Calculations on a (100) slab of In₃As₂Sb (#119) (8.9 Å slab) with GGA-PBE yield a computed band gap of 0.69 eV. Calculations on the (010) surface of SnGeO4 (Cmmm) (6.6 Å film) with WC yield a computed band gap of 1.28 eV. With revPBE, we obtain for a (100) slab of RhTe₂ (#58) (10.8 Å slab) a computed band gap of 0.00 eV. Experiment gives bulk RhTe2 (pyrite type, Pa-3) a band gap of 0 eV (a metal, no gap). Calculations on a (112̄0) slab of h-MgO (#194) (5.3 Å slab) with DFT-LDA yield a computed band gap of 3.10 eV. Experiment gives bulk MgO (rock-salt, Fm-3m) a band gap of 7.8 eV (approximate). With AM05, we obtain for the (110) surface of IrRhZnGe (F-43m) (8.6 Å film) a computed band gap of 0.00 eV. Calculations on SrYCoO₄ (#107) with GGA-PBEsol yield a computed band gap of 0.00 eV. Calculations on a (010) slab of AgAlSSe (#9) (8.2 Å slab) with HSE yield a computed band gap of 2.84 eV. With GGA-PBE, we obtain for the (11-20) surface of ferroelectric LiTaO3 (R3c) (5.2 Å film) a computed band gap of 3.90 eV. Experiment gives bulk LiTaO3 (R3c) an optical gap of 4.64 eV (single crystal, optical absorption). With PBE+D3(BJ), we obtain for alpha-NaS a computed band gap of 0.74 eV. Calculations on a (001) slab of AlPO₄ (#4) (9.0 Å slab) with GGA-PBE yield a computed band gap of 3.76 eV. Experiment gives bulk AlPO4 (phase not stated) an optical gap of 8.1 eV. With GGA-PBEsol, we obtain for a (112̄0) slab of Ti₂ZrCN₂ (#156) (9.3 Å slab) a computed band gap of 0.00 eV. With r²SCAN, we obtain for a (110) slab of Ti₂Ag (#139) (4.0 Å slab) a computed band gap of 0.00 eV.